We ran HSE06+D3 on AlTe (P63/mmc, hexagonal) and found that its enthalpy of formation is -0.39 eV atom⁻¹.
We ran r2SCAN with spin-orbit coupling on RuBi2Sb2I2 (Cm) and found that its overall uniaxial spin fraction at the conduction band minimum in r²SCAN is 65 % and its r2SCAN VBM valley splitting is 99 meV.
We ran r2SCAN+U on Ni2Sr3O6 (R-3c, rhombohedral) (remark: the magnetic order is undecided) and found that its magnetic moment per atom is 0.18 μ_B/atom.
When Fe2CoS3 (Imm2, orthorhombic) is calculated with Meep, on r2SCAN with the gap of HSE06, the extinction ratio of the wire grid at 193 nm is 11.2 dB and the optical transmission through the wire-grid polarizer (WGP) at 193 nm is 38 %.
We ran r2SCAN+rVV10 on the (101) surface of Sn3As4 (I-42m) (remark: may be polar) and found that its surface energy per unit area is 0.70 J/m2.
When Ga3Dy (R-3m, rhombohedral) is calculated with r²SCAN, the average volume per atom is 18.9 Å³/atom. Experimentally, Ga3Dy (Pm-3m) has a volume of 19.48 Å³/atom (diffraction).
We ran r²SCAN on Nb3ScO6 (P6322, hexagonal) and found that its shear modulus μ is 115 GPa and its E is 286 GPa.
When Ba2Hf7O16 (R-3) is calculated with r²SCAN, the largest principal value of the lattice thermal conductivity tensor at 300 K calculated with the r²SCAN functional is 6.15 W/(m·K).